DFT results

Mg4CdZnAs4 (P1), neutral Zn-on-As antisite (next to 1 Cd and 6 Mg), 30-atom cell
functional: GGA-PBEsol
mean radial displacement of the defect's first coordination shell (positive outward): -0.053 Å
max. displacement of host atoms: 0.533 Å

ScAl₃C₃ (P6₃/mmc), Si at the Al position (4-fold site), 1 in every 18 substituted
functional: r²SCAN
cell parameter a: 3.340 Å
cell length c: 16.66 Å
average bond length at the dopant site (4 nearest neighbors): 1.932 Å
ΔV/V (per-atom volumes): -0.746 %

Bi₂As₂Se₃Te₃ (Cm)
functional: PET-OMat-S+D3(BJ) (machine-learned potential)
cell volume per atom: 27.8 Å3/atom

MoCoSi (F-43m)
functional: PET-OMat-S (machine-learned potential)
ΔE_f: -0.20 eV atom⁻¹

AgGaBr₄ (Cmcm)
functional: MACE-MPA-0+D3(BJ) (machine-learned potential)
maximum zone-centre phonon frequency ω_max of the modelled cell: 261.1 cm⁻¹

LiAgTa₂O₆ (R32)
functional: HSE06@PBE
computed energy gap: 3.92 eV

Cs₂HgO₂ (I4/mmm), neutral Cs monovacancy, 25-atom supercell at -2% (001) epitaxial strain
functional: DFT-LDA
M_tot per cell: 1 Bohr magnetons
largest atomic spin magnetic moment: 0.098 Bohr magnetons

Li₂CdPb (Fm3̄m)
functional: GGA-PBE
remark: doubtful
density of states within about 0.4 eV of the Fermi energy: 0.301 states/eV per atom

WNbSi4 (C2/m), neutral W-on-Si antisite (next to 2 Nb, 5 Si and 3 W), 36-atom cell
functional: GGA-PBE
density of states within about 0.4 eV of the Fermi energy: 0.276 states/eV per atom

MgHgSeTe(112̄0) surface (P3m1), slab thickness = 6.7 Å
functional: GGA-PBEsol
surface energy γ: 0.25 J m⁻²

Au₄Ag(001) surface (C2/m), slab thickness = 6.1 Å
functional: GGA-PBEsol
density of states within about 0.2 eV of the Fermi energy: 0.327 states/eV per atom

Ge₃SSeTe (Cm), neutral antisite Se on the Te sublattice, 24-atom cell, μ_i = μ_i(pure element)
functional: PET-OMAD-S (machine-learned potential)
formation energy E_f: -0.31 eV

In₅P₃AsSb(112̄0) surface (R3m), slab thickness = 4.3 Å
functional: GGA-PBE
surface energy γ: 0.36 J m⁻²

body-centered cubic Sr(001) surface, slab thickness = 16.3 Å
functional: r²SCAN+rVV10
computed energy gap: 0.00 eV
observed: bulk Sr (phase not stated): band gap 0 eV (metallic, no gap)

HgZnSeTe (P3m1), (11-20) surface, 6.5 Å film
functional: GGA-PBEsol
electron affinity (EA): 4.12 eV

MnSb₂F₁₂, Sn at the Sb position in a sheet, doped with 25% tin
functional: HSE
computed largest energy gap near the Fermi level: 1.827 eV
computed energy separation between the highest filled and lowest empty states: 1.351 eV
M_tot per cell: 9 Bohr magnetons
largest atomic spin magnetic moment: 4.633 Bohr magnetons

MoGeSi (I4mm), neutral Mo monovacancy, calculated in a cell of 27 atoms
functional: GGA-PBEsol
density of states within about 0.4 eV of the Fermi energy: 0.182 states/eV per atom

ScCuTe₂(112̄0) surface (P3m1), slab thickness = 8.5 Å
functional: r²SCAN
electron affinity (EA): 3.88 eV

MgCdZnO3 (P3m1), N substituting for O (next to 3 Cd and 1 Mg), 1 in 18
functional: GGA-PBEsol
M_tot per cell: 1.04 Bohr magnetons
largest atomic spin magnetic moment: 0.511 Bohr magnetons

Be2Zn3O5 (Imm2)
functional: GGA-PBEsol
cell parameter a: 2.960 Å
length of lattice vector b: 15.48 Å
cell length c: 4.170 Å
D_calc: 5.112 g cm⁻³
avg. NN distance r_NN: 1.761 Å
mean nearest-neighbour (NN) distance of zinc for a coordination number of 4: 1.956 Å

Hf₃TaSe₇Te (P3m1)
functional: rev-vdW-DF2
density of states within about 0.4 eV of the Fermi energy: 0.273 states/eV per atom

WMoGeSi₃ (Amm2)
functional: PET-MAD-S 1.6 (machine-learned potential)
ΔE_f: -0.27 eV atom⁻¹

SnGeSi₁₄ (P4̄2m), neutral Sn interstitial, calculated in a cell of 32 atoms
functional: GGA-PBEsol
max. displacement of host atoms: 2.299 Å

HfTi₃S₈ (Cmmm)
functional: GGA-PBE
computed energy gap: 0.00 eV

Sn₂GeSi (P4̄m2), neutral Ge monovacancy, 32-atom supercell at +0.5% (001) epitaxial strain
functional: GGA-PBEsol
mean radial displacement of the defect's first coordination shell (positive outward): -0.361 Å
max. displacement of host atoms: 0.449 Å

Li2BiAsO6 (R3)
functional: HSE06@PBE
computed energy separation between the highest filled and lowest empty states: 2.981 eV

gamma-MoC (P-6m2), (11-20) surface, 8.8 Å film
functional: GGA-PBE
WF: 4.25 eV
observed: MoC (phase not stated): work function 3.8 eV

D022 TiAl₃, Hf at the Ti position, 1 in every 9 substituted
functional: RPBE
density of states within about 0.4 eV of the Fermi energy: 0.429 states/eV per atom

CaCdZn₂O₄ (Amm2)
functional: GGA-PBE
remark: doubtful: it includes the strain energy of another functional's geometry
ΔE_f: -1.61 eV atom⁻¹

ThCr₂Si₂ (I4/mmm)
functional: GGA-PBEsol
cell parameter a: 4.027 Å
cell length c: 10.35 Å
observed: a = 4.043, c = 10.577 Å (ThCr2Si2 type, X-ray diffraction)

ZrS2 (P21/c), (001) surface, 9.3 Å film
functional: GGA-PBEsol
valence band maximum below the vacuum level: 5.37 eV
observed: ZrS2 (P-3m1): ionisation energy 6.9 eV (single crystal, (001) face, photoemission threshold)

W₂SeTe₃ (Pm), 2D sheet, number of layers: 1
functional: vdW-DF-cx
remark: doubtful
electron affinity (EA): 4.52 eV